Simulation summary

Li₉NS₃ [Pm-3m] by MACE-MPA-0+D3(BJ) (machine-learned potential) => volume 11.7 Å³ per atom
tungsten titanium molybdenum telluride (WTiMo₂Te₈) [Imm2], uniaxial strain ε = -1.2% along [010] by rev-vdW-DF2 => volume 25.4 Å³ per atom
LuInSn2 [P4/nmm] by HSE06 => volume 24.8 Å³ per atom
Al6Si5 [R-3c], +2% uniaxial strain along [0001] by PET-OMat-S (machine-learned potential) => volume 19.6 Å³ per atom
CTe2 [Pbcn] by HSE06+D3 => volume 38.7 Å³ per atom
NbPd intermetallic [P2/m] by PBEsol => volume 15.7 Å³ per atom
MnPb₄ intermetallic [Fmmm] by PBEsol (remark: not the ground state) => volume 28.0 Å³ per atom
AlGa₂N₂Sb [P6₃mc] by r2SCAN+rVV10 => volume 16.3 Å³ per atom
Al₂RhIr₂MnZr₂ [P-4m2] by HSE03 => volume 15.2 Å³ per atom
Au₂AgCo₂Zn₂ intermetallic [C2/m] by HSE06 (remark: doubtful: it relaxed to a cell whose proportions differ from the given one's by over 8%) => volume 15.3 Å³ per atom
Al₃BN₂Sb₂ [Pm] by LDA => volume 16.0 Å³ per atom
Sc₄RhCo₂Hg intermetallic [R-3m], -2.4% biaxial strain parallel to (0001) by r2SCAN (remark: doubtful) => volume 17.1 Å³ per atom
zinc-blende CdSe [F-43m], +1.5% uniaxial strain along [111] by OFR2 => volume 28.4 Å³ per atom [measured: unstrained CdSe (P63mc): volume 28.05 Å³/atom (diffraction)]
magnesium zinc oxide (MgZn₂O₃) [I-4m2], -1% biaxial strain parallel to (110) by LDA => volume 11.5 Å³ per atom
ordered Ga₀.₄Al₀.₆N [Imm2] by CHGNet 0.3.0 (machine-learned potential) => volume 11.1 Å³ per atom
Mo₂NbW₅ intermetallic [Cmmm] by optPBE-vdW => volume 16.4 Å³ per atom
cesium potassium rhodium fluoride (Cs₂KRhF₆) [Fm-3m] by PBEsol => volume 18.3 Å³ per atom
HgO [P3221], -1.5% biaxial strain in the (10-10) plane by PET-OMat-S+D3(BJ) (machine-learned potential) => volume 16.5 Å³ per atom [measured: unstrained HgO (Imm2): volume 16.13 Å³/atom (diffraction)]
Zr₄C₂SO [R-3m] by SG4 => volume 13.7 Å³ per atom
ZrScNO₂ [I2₁2₁2₁] by MACE-MPA-0 (machine-learned potential) => volume 12.9 Å³ per atom
CoNi intermetallic [C2/m] by PBEsol => volume 10.4 Å³ per atom
strontium gold oxide (SrAu₂O₂) [I4₁/amd] by PBEsol => volume 17.0 Å³ per atom
vanadium molybdenum sulfide (VMo₂S₄) [C2/m] by PET-OMat-S (machine-learned potential) => volume 16.1 Å³ per atom [measured: volume 16.03 Å³/atom (diffraction)]
Li₄NCl [R-3m], +3% biaxial strain parallel to (10-10) by PBEsol => volume 12.9 Å³ per atom
VNa₃SSe₃ [R3m] by PBEsol => volume 42.3 Å³ per atom
Pb4Sn3S6Se [Cm], at 4 GPa by PBEsol => volume 23.7 Å³ per atom
niobium gallium carbide MAX phase, uniaxial strain ε = +2.4% along [11-20] by r2SCAN => volume 14.6 Å³ per atom
potassium molybdenum sulfide (K₃MoS₄) [I-43m] by PBEsol => volume 27.5 Å³ per atom
cubic rubidium hexabromotellurate by SCAN => volume 35.1 Å³ per atom
magnesium titanium nitride (MgTi₄N₅) [Immm] by PBEsol => volume 9.4 Å³ per atom
barium calcium tin antimonide (BaCa₃Sn₂Sb₄) [C2] by SevenNet-l3i5 (machine-learned potential) => volume 32.1 Å³ per atom
LiHf2Cl6 [P-31m], at 2 GPa by r2SCAN => volume 20.6 Å³ per atom